Computed values

With the study of adsorption in HSE06 (starting from r2SCAN's structures), we obtain for the (001) surface of Nb3Ag (C2/m) (remark: on one of two sides that nearly tie) a HSE06 adsorption energy of O of 2.24 eV. Calculations on CsAl2Ti4N3 (P-3) (non-spin-polarized) with r2SCAN+rVV10 yield a heat of formation of -1.3 eV/atom. With r2SCAN+rVV10, we obtain for Sn2Ge7Si6 (C2221) a calculated direct band gap of 0.82 eV. Calculations on ordered CoGe0.5Si0.5 (P21) with RPA on RPBE's orbitals, for r2SCAN's lowest face yield an E_surf (RPA) of 1.73 J/m². Calculations on Ba2TaAs3 (C2/c) with hybrid DFT (HSE06) yield a calculated direct band gap of 0.97 eV. With r2SCAN+rVV10, we obtain for the (10-14) face of KScTe2 (R-3m) a surface formation energy of 0.4 J/m². With hybrid DFT (HSE06), we obtain for ordered GeSe0.5S1.5 (P2/c) a calculated direct band gap of 1.87 eV. Calculations on the (1 1 0) face of CoScTe (F-43m) (non-spin-polarized) with DFT (r2SCAN) yield an ionisation energy of 3.6 eV. With DFT (r2SCAN), we obtain for GdAl31O48 (P1) an incompressibility of 249 GPa. With DFT (r2SCAN), we obtain for the (0 0 1) face of TaNiPd (P4/nmm) (non-spin-polarized) a surface formation energy of 2.0 J/m². With DFT (r2SCAN), we obtain for Cd2AlTaO6 (P21/c) a modulus of rigidity (G) of 103 GPa and a Young modulus of 267 GPa. Calculations on the (1 1 8) face of Li6MgTe4 (P-4m2) with DFT (r2SCAN) yield an ionisation energy of 5.5 eV. Calculations on NaLaTi2O6 (Cmcm) with DD-RSH-CAM with spin-orbit coupling yield a calculated difference between the lowest direct and fundamental band gaps (E_dir − E_g) in DD-RSH-CAM of 0.03 eV. Calculations on CuTh2Nb3O12 (C2/c) with an optimally tuned hybrid with spin-orbit coupling yield a calculated band gap of 3.5 eV. With r2SCAN+rVV10, we obtain for Ag7CdMnIn7Te12Se4 (P1) a net magnetic moment μ of 0.0 μB per atom. With DFT (r2SCAN), we obtain for Sc6Al4B9 (P3m1) a net magnetic moment μ of 0.0 μB per atom. Calculations on Ti7InB12Sb (P3m1) with DFT (r2SCAN) yield a heat of formation of -1.0 eV/atom. Calculations on Zn26SnTe27 (P3m1) with r2SCAN+rVV10 yield a density ρ of 5.68 g/cm^3, an energy relative to competing phases of 28 meV atom⁻¹ and an atomization energy per atom of 2.60 eV/atom. Calculations on a neutral oxygen vacancy in PbBe4HfO7 (P63mc) with DFT (r2SCAN) yield a ΔM_tot per vacancy of 0.00 Bohr magnetons. Calculations on CuBe2AlS4 (Pc) with DFT (r2SCAN) yield a net magnetic moment μ of 0.0 μB per atom. Calculations on CaPbCdF6 (P4/nmm) with r2SCAN+rVV10 yield a heat of formation of -3.1 eV/atom. With DFT (r2SCAN), we obtain for Zn2GaVN4 (Pbca) a density ρ of 5.50 g/cm^3, an energy relative to competing phases of 38 meV atom⁻¹ and an atomization energy per atom of 4.27 eV/atom. Calculations on Cu2GeSe3 (Cc) with hybrid DFT (HSE06) yield a calculated direct band gap of 0.60 eV, a calculated energy gap including spin-orbit interaction of 0.55 eV, a density ρ of 5.53 g/cm^3 and an energy relative to competing phases of -18 meV atom⁻¹. Experiment gives Cu2GeSe3 (Cc) a band gap of 0.81 eV (300 K, optical absorption edge). Experiment gives Cu2GeSe3 (monoclinic) a density of 5.622 g/cm³ (calculated from X-ray cell). Calculations on Nb2S (P4/nmm) with DFT-PBEsol yield a heat of formation of -0.7 eV/atom. Calculations on the (1 1 -1) face of LiCaAlN2 (P21/c) with DFT (r2SCAN) yield a surface formation energy of 1.3 J/m². Calculations on the (1 1 0) face of Ca8Hf3GeO16 (P21/m) with DFT (r2SCAN) yield a surface formation energy of 1.1 J/m². With DFT (r2SCAN), we obtain for Zn2Sc3In5Sn2O18 (P-1) a net magnetic moment μ of 0.0 μB per atom. Calculations on Lu6PtGe2Si8 (Pmm2) (compare: mixture) with RPBE against the same mixture relaxed again yield a ΔE_RPBE vs. competing-phase mixture of 29 meV atom⁻¹. With DFT (r2SCAN), we obtain for Na3AgY4CdF18 (P3) a density ρ of 4.97 g/cm^3, an energy relative to competing phases of 8 meV atom⁻¹ and an atomization energy per atom of 5.14 eV/atom. Calculations on Be3GePN5 (C2) with DFT (r2SCAN) yield a density ρ of 4.00 g/cm^3, an energy relative to competing phases of 18 meV atom⁻¹ and an atomization energy per atom of 5.25 eV/atom. With DFT (r2SCAN), we obtain for Hf2Zr3Ru4Pt2 (I4/mmm) a modulus of rigidity (G) of 84 GPa and a Young modulus of 221 GPa. Calculations on NiSnF8 (C2/m) with r2SCAN+rVV10 yield a volume per atom of 12 Å^3/atom.